Simulation summary

Task: estimate the r2SCAN meta-GGA result for NaPbBiTe3 (space group Cm, #8).
Answer: E_f -0.58 eV atom⁻¹

Task: estimate the r2SCAN+U+rVV10 fit to orders result for CsCrCl3 (space group I4/mcm, #140).
Answer: width of the magnon spectrum from mapping the energies of magnetic orders onto a spin model 79 meV, Curie-Weiss temperature from energy mapping 294 K and spin-wave stiffness D from energy mapping 121 meV Å²

Q: What does HSE06 hybrid DFT give for MgTe (space group F-43m)?
A: The theoretical lowest direct bandgap is 3.33 eV.
As measured, MgTe (F-43m) has a band gap of 3.5 eV (quoted in the Experimental column of Table 1).

Q: What does r2SCAN meta-GGA give for MnFe2S4 (space group Pc, #7)?
A: The largest site-resolved magnetic moment is 4.09 Bohr magnetons, the volume magnetization μ_0M is 0.00 T and the E(lowest non-FM order) − E(FM) is -459 meV per magnetic atom.

Task: estimate the r2SCAN meta-GGA result for TiV2C3 (space group P-3m1).
Answer: V/N 9.3 A^3/atom

Q: What does HSE06 hybrid DFT give for MoS2 (space group R-3m, #166)?
A: The theoretical lowest direct bandgap is 2.14 eV.

Q: What does r2SCAN meta-GGA give for RuBe2 (space group P63/mmc, #194)?
A: The magnetic moment is 0.11 μB/atom.

Task: estimate the r2SCAN meta-GGA result for SrCu2O3 (space group Cmmm).
Answer: largest site-resolved magnetic moment 0.51 Bohr magnetons, volume magnetization μ_0M 0.00 T and E(lowest non-FM order) − E(FM) -105 meV per magnetic atom

Task: estimate the r2SCAN meta-GGA result for Li2CaN2 (space group I4/mmm).
Answer: E_f -0.44 eV atom⁻¹

Q: What does r2SCAN meta-GGA give for TaMn4Fe3 (space group P-3m1, #164)?
A: The V/N is 13.5 A^3/atom.

Task: estimate the GGA-PBE result for Pt2ZrGa (space group P63/mmc, #194).
Answer: bulk modulus B_0 176 GPa

Q: What does r2SCAN+U give for MnCrO4 (space group P-421m)?
A: The calculated density is 5.06 g/cm^3 and the density of states at the Fermi level is 0.042 per eV per atom.